Simulation summary

| Crystal | Space group | System | measured | Theory | Remark | Result |
|---|---|---|---|---|---|---|
| 2H-SiC | P6_3mc | -0.75% biaxial strain in the (10-10) plane | unstrained SiC (3-layer polytype, F-43m): highest zone-centre phonon = 795 cm⁻¹ (Raman) | EDIP (force field) | without LO-TO splitting | highest zone-center phonon frequency 1100 cm⁻¹ |
| B1 LiF | - | -1% biaxial strain in the (111) plane | unstrained LiF (Fm-3m): band gap = 14.2 eV (bulk) | GW (G0W0 from LDA) | - | calculated band gap 14.21 eV |
| ordered RuGe0.5Si0.5 | P4/mmm | - | - | r2SCAN | - | resistivity at 300 K 5.0 μΩ cm |
| zinc-blende AlP | - | +2% uniaxial strain along [001], other dimensions held | unstrained AlP (zincblende, F-43m): smallest direct gap = 3.62 eV (300 K, excitonic gap, photoluminescence) | GW (G0W0 from LDA) | - | calculated smallest direct gap 3.763 eV |
| Ti3NbH8 | Pm-3m | - | - | MS2 | - | density of states within about 0.4 eV of the Fermi level 0.454 states/eV per atom; energy of mixing from TiH2 and NbH2 in the Fm-3m structure 2.634 meV/atom |
| ordered Sn0.5Si0.5O2 | Cmmm | - | - | PBEsol | - | formation energy -2.12 eV per atom |
| Li2CuPb | F-43m | - | - | PET-OMat-S (machine-learned potential) | - | volume 16.8 Å³ per atom |
| α-Ti | - | -0.8% biaxial strain in the (0001) plane | - | WC | - | lowest optical phonon at the zone centre (negative if imaginary) 120.3 cm⁻¹ |
| HfPtSi | F-43m | +1.2% biaxial strain in the (001) plane | - | AM05+SOC | - | calculated band gap 1.11 eV |
| wurtzite AlN | P63mc | -1.5% biaxial strain in the (0001) plane | - | PW91 | - | mean electron effective mass 0.31 electron masses |
| purple plague (AuAl2) | Fm-3m | +0.8% biaxial strain in the (110) plane | - | EAM (force field) | - | lowest optical phonon at the zone centre (negative if imaginary) 175.0 cm⁻¹ |
| Na2LiRh3O6 | C2/m | - | - | PBEsol | - | transverse speed of sound in a polycrystal 3.258 km/s; elastic Debye temperature 496.7 K |
| NaSbF6 | Fm-3m | +1.5% uniaxial strain along [111] | - | r2SCAN | - | energy relative to the unstrained cell 0.110 meV/atom; uniaxial stress, positive in tension 0.176 GPa |
| Nb2CN | P-6m2 | - | - | PBEsol | - | volume 10.7 Å³ per atom |
| ZnGeN2 | R-3m | -2.4% biaxial strain in the (0001) plane | - | PBEsol | - | lattice constant a 2.883 Å; lattice constant c 15.22 Å; density 7.548 g/cm³; mean distance to the nearest neighbour 2.050 Å; shortest distance from Ge to its first shell of neighbours 2.003 Å; longest distance from Ge to its first shell of neighbours 2.003 Å |
| CaZnSbF | P4/nmm | - | - | LDA | - | calculated band gap 0.26 eV |
| KICl2 | R-3m | - | - | PBEsol | - | elastic Debye temperature 113.2 K |
| NaTaN2 | R-3m | -2.4% biaxial strain in the (11-20) plane | - | r2SCAN | - | mean electron effective mass 0.57 electron masses |
| rock-salt ZrC | Fm-3m | at 6 GPa | - | r2SCAN | - | electrons' mean free path at 300 K 23.64 nm |
| c-BAs | - | -1.2% biaxial strain in the (110) plane | - | r2SCAN | - | energy relative to the unstrained cell 5.071 meV/atom; mean in-plane stress, positive in tension -4.662 GPa |
| hexagonal close-packed Sn | - | - | Sn (I41/amd): volume = 27.06 Å³/atom (298 K, diffraction) | r2SCAN | - | volume 27.0 Å³ per atom |
| ordered Na1.75Li0.25Se | P-43m | - | - | PET-OMat-S (machine-learned potential) | - | formation energy -1.08 eV per atom |
| sphalerite ZnTe | - | - | shear modulus = 23.5 GPa, Young's modulus = 61.1 GPa, C11 = 71.34 GPa (cubic, single crystal, 298 K), C12 = 40.8 GPa (zincblende, 298 K), C44 = 30.8 GPa (cubic), Poisson's ratio = 0.3 | PBEsol | - | shear modulus (Hill average) 24.14 GPa; Young's modulus (Hill average) 62.60 GPa; elastic constant C11 72.26 GPa; elastic constant C12 40.87 GPa; elastic constant C44 32.21 GPa; Poisson's ratio (Hill average) 0.297 |
| TaNbSi | P3m1 | - | - | PBE | - | volume 17.7 Å³ per atom |
| YPtSb | F-43m | at 0.5 GPa | - | PBEsol | without LO-TO splitting | highest zone-center phonon frequency 187 cm⁻¹ |
| W2IrCu | Pmm2 | - | - | r2SCAN+D3(BJ)-ATM | - | volume 14.3 Å³ per atom |
| ordered Ga0.5Al0.5N | R3m | -1.6% biaxial strain in the (0001) plane | - | PBE0@PBE | - | calculated band gap 4.79 eV |
| Hf2Ge | I4/mcm | +1.2% biaxial strain in the (001) plane | - | BLYP | - | volume 20.5 Å³ per atom |
| ZrN | P6_3/mmc | - | - | r2SCAN | doubtful | mean Fermi velocity 4.652 10⁵ m/s |
| HfTi2N3 | I4/mmm | - | - | PBEsol | without LO-TO splitting | highest zone-center phonon frequency 619 cm⁻¹ |
| rock-salt KH | - | - | bulk modulus = 15.6 GPa (powder, high-pressure X-ray diffraction) | PBE | - | bulk modulus 14 GPa |
| Nb2MoN3 | P-6m2 | - | - | LDA | - | volume 10.1 Å³ per atom |